Experimentally, FeH2O2 (P-3m1) has an ordered moment of 3.5 μB (for Fe, 10 K, neutron powder diffraction). FeH₂O₂ (P-3m1) was studied in vdW-DF, where its max. atomic spin moment ms equals 3.659 μ_B.
A 2D sheet of BiSc₃Se₂Te₄ was studied in LDA (remark: doubtful: it includes the strain energy of another functional's geometry), where its E_form equals -1.1 eV per atom.
a (001)-oriented BiCdClS₂ surface (Pnma) (t_film = 18.8 Å) was studied in LDA (remark: doubtful: it includes the strain energy of another functional's geometry), where its specific surface energy equals 0.6 J/m^2.
A neutral Al vacancy in ScGa2AlO6 (R3) (40-atom cell) was studied in PBE, where its mean outward displacement of first-shell atoms from the defect site equals 0.232 angstrom and its maximum change in position of a host atom equals 0.267 angstrom.
bcc Nb was studied in rev-vdW-DF2, where its DOS near EF (about ±0.2 eV) equals 1.440 states/eV per atom and its average vF equals 5.881 10⁵ m/s.
Within PBE, F₈Mg₃Ni (P2/m) is found to have a max. atomic spin moment ms of 1.762 μ_B.
The point defect Se_{Te}[0] (site 1 of 2) in Cd₅S₂SeTe₂ (Cm) (supercell of 30 atoms) was studied in r2SCAN, where its calculated largest eigenvalue gap in the neighborhood of the Fermi level equals 0.421 eV and its calculated E_gap (HOMO-LUMO) equals 0.421 eV.
Within PBE, a (11-20)-oriented ordered AgBr₀.₅I₀.₅ surface (R3m) (t_film = 4.5 Å) is found to have a calculated band gap of 2.1 eV.